Computed values

We ran PBE on magnesium cadmium zinc telluride (MgCd₂Zn₂Te₅) in R3m and found that its volume per atom is 33.2 Å³/atom.

When InAuO in Cmme (at 6 GPa) is calculated with PBEsol, the volume per atom is 17.5 Å³/atom.

In experiments on unstrained Ni3S2 (R32), the volume is 13.50 Å³/atom (diffraction). When trinickel disulphide (Ni₃S₂) in R32 (-3% biaxial strain in the (0001) plane) is calculated with rev-vdW-DF2, the volume per atom is 12.8 Å³/atom.

We ran LDA on mercury tin selenide (HgSnSe₃) in P3m1 and found that its volume per atom is 23.6 Å³/atom.